Computed values

HSE run on Ta-Rh compound TaRh5 [Cmmm], +1% biaxial strain in the (010) plane finished: atomic volume = 14.2 Å³/atom
r²SCAN run on ZnPo [P63mc] finished: atomic volume = 31.7 Å³/atom [expt.: ZnPo (F-43m): volume 31.39 Å³/atom (diffraction)]
PET-OMat-S+D3(BJ) (machine-learned potential) run on sodium tantalum fluoride Na3TaF8 [C2/c], -1% biaxial strain in the (100) plane finished: atomic volume = 12.3 Å³/atom [expt.: unstrained Na3TaF8 (C2/c): volume 12.28 Å³/atom (153 K, diffraction)]
r²SCAN run on BaCa2InO4F [I4/mcm] finished: atomic volume = 14.7 Å³/atom
GGA-PBEsol run on Mn-In compound Mn2In [Cmcm] (remark: not the ground state) finished: atomic volume = 15.1 Å³/atom
HSE run on radium strontium oxide RaSrO4 [C2/m], at 12 GPa finished: atomic volume = 14.4 Å³/atom
MACE-MPA-0 (machine-learned potential) run on manganese cobalt indium nitride MnCo2InN [P4/mmm], -1.6% uniaxial strain along [001] finished: atomic volume = 11.6 Å³/atom
GGA-PBEsol run on B2Al2NP3 [P3m1], +1% uniaxial strain along [11-20] finished: atomic volume = 13.4 Å³/atom
PET-OMat-S (machine-learned potential) run on Mg3Hg4Se2Te5 [R3m], +1.6% uniaxial strain along [0001] finished: atomic volume = 33.9 Å³/atom
CHGNet 0.3.0 (machine-learned potential) run on MnFe2Si [Fm-3m] finished: atomic volume = 10.9 Å³/atom [expt.: volume 10.92 Å³/atom (diffraction)]
r²SCAN run on francium potassium sodium antimonide FrKNaSb [P-3m1] finished: atomic volume = 43.6 Å³/atom
rev-vdW-DF2 run on Li-Mg-Bi compound LiMgBi [Cmcm] finished: atomic volume = 25.2 Å³/atom
GGA-PBEsol run on niobium silicide Nb3Si [I-4] finished: atomic volume = 16.6 Å³/atom [expt.: Nb3Si (Pm-3m): volume 18.79 Å³/atom (diffraction)]
r2SCAN+rVV10 run on C5H8Te3 [C2/c], at 2 GPa finished: atomic volume = 12.9 Å³/atom
CHGNet 0.3.0 (machine-learned potential) run on Ag2SiS3 [P21/c], +1% uniaxial strain along [010] finished: atomic volume = 22.4 Å³/atom
SevenNet-0 (machine-learned potential) run on ordered Cd0.25Hg0.5Zn0.25S [Ama2] finished: atomic volume = 25.1 Å³/atom
SCAN+rVV10 run on calcium nickel fluoride CaNiF6 [R-3] finished: atomic volume = 12.2 Å³/atom
GGA-PBEsol run on NiHgF6 [R-3] finished: atomic volume = 12.7 Å³/atom
PET-OMat-S (machine-learned potential) run on beryllium mercury selenide BeHg4Se5 [I-4], +1.6% biaxial strain in the (100) plane finished: atomic volume = 27.8 Å³/atom
CHGNet 0.3.0 (machine-learned potential) run on cadmium platinum gallium germanide Cd3PtGa3Ge2 [P-62m], at 3 GPa finished: atomic volume = 19.1 Å³/atom
r²SCAN run on Pt-Ni-Cu-Al compound PtNiCu2Al6 [P3m1], +1% biaxial strain in the (0001) plane finished: atomic volume = 14.9 Å³/atom
SevenNet-0 (machine-learned potential) run on Ca2CdZnSe4 [Pmm2] finished: atomic volume = 31.0 Å³/atom
r²SCAN run on Ga4BP5 [R3m] finished: atomic volume = 18.5 Å³/atom
r2SCAN+SOC run on Sc-Ru-Ir compound Sc4RuIr [I422], at 4 GPa finished: atomic volume = 19.3 Å³/atom
EAM (force field) run on AuCd-type MoPt finished: atomic volume = 16.0 Å³/atom
PET-OMat-S (machine-learned potential) run on barium nickel silver silicide Ba2NiAg3Si2 [P3m1], at 6 GPa finished: atomic volume = 22.1 Å³/atom
GGA-PBEsol run on ordered Hf0.5Ti0.5SnS4 [C2/m], +1.2% biaxial strain in the (001) plane finished: atomic volume = 22.4 Å³/atom
r2SCAN+rVV10 run on Rn [P63/mmc] finished: atomic volume = 62.6 Å³/atom
r2SCAN+D3(BJ) run on Hf2ZrSe3Te3 [P3m1] finished: atomic volume = 27.8 Å³/atom
r2SCAN+rVV10 run on ordered Mg0.5Cd0.5Cl [C2/m] finished: atomic volume = 25.2 Å³/atom
r²SCAN run on LTO La2CuO4, +1% biaxial strain in the (001) plane finished: atomic volume = 13.7 Å³/atom [expt.: unstrained La2CuO4 (Cmce): volume 13.63 Å³/atom (diffraction)]
GGA-PBEsol run on barium vanadium selenide BaVSe3 [Pm-3m] finished: atomic volume = 23.9 Å³/atom [expt.: BaVSe3 (P63/mmc): volume 24.87 Å³/atom (diffraction)]